{"compound": "Na2O", "space_group": "Fm-3m", "method": "DFT (r2SCAN)", "volume [Å³/atom]": 14.0, "expt.": "volume 14.25 Å³/atom (diffraction)"}
{"compound": "CsCl-type HgLa", "space_group": "Pm-3m, #221", "method": "DFT (PBE)", "volume [Å³/atom]": 30.2, "expt.": "volume 28.85 Å³/atom (diffraction)"}
{"compound": "RuIrGeV", "space_group": "P4mm, #99", "method": "AM05", "volume [Å³/atom]": 13.5}
{"compound": "Ca2ZnN2", "space_group": "I4/mmm", "method": "PET-OMAD-S (machine-learned potential)", "volume [Å³/atom]": 15.6, "expt.": "volume 16.26 Å³/atom (diffraction)"}
{"compound": "rock-salt LaSe", "space_group": "Fm-3m", "method": "PBE+D3(BJ)", "volume [Å³/atom]": 27.5, "expt.": "volume 27.82 Å³/atom (diffraction)"}
{"compound": "zinc-blende aluminum phosphide", "system": "under 3 GPa pressure", "method": "GFN1-xTB (tight binding)", "volume [Å³/atom]": 20.7}
{"compound": "GaAl3N4", "space_group": "P-4m2", "system": "+2% uniaxial strain along [001]", "method": "PET-OMAD-S (machine-learned potential)", "volume [Å³/atom]": 10.8}
{"compound": "Nb3W", "space_group": "P4/mmm, #123", "method": "DFT (PBEsol)", "volume [Å³/atom]": 17.0}
{"compound": "CuCaSe2", "space_group": "P4/mmm, #123", "method": "DFT (r2SCAN)", "volume [Å³/atom]": 23.0}
{"compound": "ZB indium phosphide", "system": "+2.4% uniaxial deformation along [111]", "method": "Vashishta (force field)", "volume [Å³/atom]": 25.5, "expt.": "unstrained InP (F-43m): volume 25.41 Å³/atom (diffraction)"}
{"compound": "monoclinic zirconia", "space_group": "P2_1/c, #14", "system": "under 3 GPa pressure", "method": "rigid-ion Morse (force field)", "volume [Å³/atom]": 11.6, "expt.": "ZrO2 (P21/c) at ambient pressure: volume 11.73 Å³/atom (298 K, diffraction)"}
{"compound": "indium", "space_group": "I4/mmm, #139", "system": "biaxially strained by +0.5% in the (110) plane", "method": "DFT (r2SCAN)", "volume [Å³/atom]": 26.3, "expt.": "unstrained In (I4/mmm): volume 25.49 Å³/atom (diffraction)"}
{"compound": "ordered Zn0.25Cd0.75Te", "space_group": "P-43m, #215", "method": "PET-OMAD-S (machine-learned potential)", "volume [Å³/atom]": 32.6}
{"compound": "Nb2C", "space_group": "P-3m1", "system": "at 6 GPa", "method": "PET-OMAD-S (machine-learned potential)", "volume [Å³/atom]": 13.4}
{"compound": "hexagonal diamond Si", "space_group": "P63/mmc", "method": "GFN1-xTB (tight binding)", "volume [Å³/atom]": 22.0, "expt.": "Si (Fd-3m): volume 20.02 Å³/atom (298 K, diffraction)"}
{"compound": "In2ScGaN4", "space_group": "R3m, #160", "method": "PET-OMat-S+D3(BJ) (machine-learned potential)", "volume [Å³/atom]": 11.5}
{"compound": "W2TaMo", "space_group": "P4mm, #99", "method": "DFT (PBEsol)", "volume [Å³/atom]": 16.0}
{"compound": "Ru5Mo", "space_group": "P-6m2, #187", "method": "DFT (PBE)", "volume [Å³/atom]": 14.1}
{"compound": "AlGa2P3", "space_group": "P3m1, #156", "method": "DFT (PBEsol)", "volume [Å³/atom]": 20.2}
{"compound": "titanium monosulfide", "space_group": "P-6m2, #187", "method": "PET-MAD-S 1.6 (machine-learned potential)", "volume [Å³/atom]": 14.9, "expt.": "TiS (R-3m): volume 14.86 Å³/atom (diffraction)"}
{"compound": "antifluorite rubidium selenide", "space_group": "Fm-3m, #225", "method": "AM05", "volume [Å³/atom]": 43.5, "expt.": "volume 42.97 Å³/atom (diffraction)"}
{"compound": "alpha-Sn", "space_group": "Fd-3m", "method": "DFT (r2SCAN)", "volume [Å³/atom]": 35.4, "expt.": "volume 34.19 Å³/atom (diffraction)"}
{"compound": "wurtzite AlSb", "space_group": "P63mc", "method": "DFT (PBE)", "volume [Å³/atom]": 30.1, "expt.": "AlSb (F-43m): volume 28.86 Å³/atom (diffraction)"}
{"compound": "B2 MgY", "space_group": "Pm-3m, #221", "method": "PET-OMAD-S (machine-learned potential)", "volume [Å³/atom]": 26.5, "expt.": "volume 27.37 Å³/atom (diffraction)"}
{"compound": "L12 Pd3Ti", "method": "rev-vdW-DF2", "volume [Å³/atom]": 14.9, "expt.": "volume 13.94 Å³/atom (diffraction)"}
{"compound": "InAl2As3", "space_group": "I-4m2", "method": "PBE+D3(BJ)", "volume [Å³/atom]": 24.5}
{"compound": "GaAlP2", "space_group": "P3m1", "system": "-2% biaxial strain in the (0001) plane", "method": "GFN1-xTB (tight binding)", "volume [Å³/atom]": 21.2}
{"compound": "antifluorite lithium oxide", "method": "revPBE", "volume [Å³/atom]": 8.5, "expt.": "volume 8.23 Å³/atom (diffraction)"}
{"compound": "B2 MgLa", "method": "CHGNet 0.3.0 (machine-learned potential)", "volume [Å³/atom]": 31.3, "expt.": "volume 31.17 Å³/atom (diffraction)"}
{"compound": "Ru2AlTa", "space_group": "P4/mmm, #123", "method": "MACE-MPA-0 (machine-learned potential)", "volume [Å³/atom]": 14.8}
{"compound": "D022 NbPd3", "space_group": "I4/mmm", "method": "DFT (r2SCAN)", "volume [Å³/atom]": 15.3, "expt.": "volume 15.01 Å³/atom (diffraction)"}
{"compound": "rock-salt hafnium nitride", "space_group": "Fm-3m, #225", "method": "PBE+SOC", "volume [Å³/atom]": 11.7, "expt.": "volume 11.53 Å³/atom (diffraction)"}